DFT results

compound & symmetry & method & remark & result & expt. \\
\hline
spinel-type HgAl2Se4 & - & r2SCAN with spin-orbit coupling & - & r2SCAN spin splitting at the valence band maximum 0.000 meV; valence-band-edge Rashba constant calculated with r²SCAN 0.00 eV Å; conduction-band-edge spin splitting calculated with r²SCAN 0.000 meV; α_R (CBM, r2SCAN) 0.00 eV Å; valley splitting at the valence band maximum (r2SCAN) 0.000 meV & - \\
cubic SrZrO3 & - & DFT (r2SCAN) & without LO-TO splitting & top zone-centre optical mode 567 cm-1 & - \\
SrBr2·H2O & Pnma & r2SCAN+rVV10 & with a line 80% as strong at 258 cm⁻¹ & frequency of the most intense Raman mode in the 120–400 cm⁻¹ range 362 cm-1 & - \\
alpha-Fe2O3 & - & DFT (r2SCAN) & - & volume per atom 10.0 A^3/atom & volume 10.06 Å³/atom (diffraction) \\
ReBe4Si & F-43m & DFT (r2SCAN) & - & logarithmic moment ω_log of the Eliashberg spectral function at the r2SCAN level 28.9 meV; intrinsic London penetration depth calculated with r²SCAN 52 nm; r2SCAN superconducting coherence length in the clean limit 48 nm; relative width of the superconducting gap distribution on the Fermi surface (r2SCAN functional) 53 %; λ⟨ω²⟩ (r2SCAN) 1339 meV² & - \\
Li2PdH2 & I4/mmm & phonons alone in r2SCAN, at 300 K & - & r2SCAN electron mean free path at room temperature 38.5 nm & - \\
Li2PdSb & F-43m & DFT (r2SCAN) & - & minimum eigenvalue of the electron-phonon resistivity tensor ρ_e-ph at room temperature 14.22 μΩ·cm; resistivity anisotropy ρ_max/ρ_min 1.00; phonon-limited resistivity at 77 K from the Ziman formula (r2SCAN) 2.61 μΩ·cm; temperature coefficient of resistivity (TCR) due to electron-phonon scattering at room temperature, calculated with r2SCAN 0.359 % per K; τ_Drude (300 K, r2SCAN) 9.5 fs; ħω_p (r²SCAN) 6.02 eV & - \\
dolomite CaMg(CO3)2 & R-3 & DFT (r2SCAN) & - & r2SCAN-calculated ε_inf 2.66 & - \\